First-principles data

- BaN$_{2}$Zr (R$\bar{3}$m), -1.6% (10$\bar{1}$0) biaxial strain: r2SCAN lattice constant a 3.426 Å, lattice constant c 18.61 Å, density 6.844 g/cm³, mean distance to the nearest neighbour 2.391 Å, shortest distance from N to its first shell of neighbours 2.267 Å, longest distance from N to its first shell of neighbours 2.304 Å
- HfPtO4 (C2/m): RPA@r²SCAN energy of formation -1.9 eV/atom
- MgO$_{5}$V$_{2}$ (Cmcm): r2SCAN largest spin moment on one atom 1.024 μB
- GeIn$_{2}$Te$_{4}$ (I$\bar{4}$): PET-MAD-S 1.6 (machine-learned potential) energy of formation -0.3 eV/atom
- Ni$_{4}$W (I4/m): revTPSS (remark: doubtful: it includes the strain energy of another functional's geometry) energy of formation -0.1 eV/atom
- AuCd2AlTe4 (I-42m): HSE06 energy of formation -0.5 eV/atom
- IrCu2Al4 (Cmmm): HSE06 bulk modulus 143 GPa
- Pb$_{3}$Se$_{4}$Sn (I4/mmm): HSE12s onset of strong absorption (10 per μm) 1.404 eV, reflectance at 589 nm 50.70 %, refractive index at 589 nm 5.351, extinction coefficient at 589 nm 1.757, refractive index at 193 nm 0.825, extinction coefficient at 193 nm 1.487
- HfMnO$_{9}$Sr$_{3}$Ti (P3m1): MACE-MPA-0 (machine-learned potential) elastic constant C44 91.80 GPa, Poisson's ratio (Hill average) 0.247, longitudinal speed of sound in a polycrystal 6.683 km/s, transverse speed of sound in a polycrystal 3.874 km/s, elastic Debye temperature 550.2 K
- Hg$_{2}$SbZr (I$\bar{4}$m2), -2.4% (001) biaxial strain: WC+SOC density of states within about 0.2 eV of the Fermi level 0.459 states/eV per atom, mean Fermi velocity 4.649 10⁵ m/s
- Ag$_{2}$Al (Immm): r2SCAN lattice constant a 2.932 Å, lattice constant b 3.823 Å, lattice constant c 8.763 Å, density 8.205 g/cm³, mean distance to the nearest neighbour 2.791 Å; vs experiment: Ag2Al (Mg type (hP2), P63/mmc): density 8.12 g/cm³
- Al$_{4}$Ru$_{5}$Ti (P4/mmm), P = 5 GPa: PBEsol density of states within about 0.2 eV of the Fermi level 0.737 states/eV per atom
- GaAl4BP6 (Cm): MACE-MPA-0 (machine-learned potential) volume 19 Å³/atom
- YCuTe2 (P-3m1): r2SCAN theoretical band gap 0.5 eV; vs experiment: band gap 0.6 eV (low-temperature trigonal, ceramic)
- C$_{4}$H$_{6}$N$_{2}$S$_{2}$Sn (Pmmn), P = 2 GPa: HSE06+D3 (remark: doubtful) hole mass (harmonic mean over directions) 2.908 m_e
- AlMoTi$_{2}$ (P4/mmm): PBEsol lowest optical phonon at the zone centre (negative if imaginary) 175.4 cm⁻¹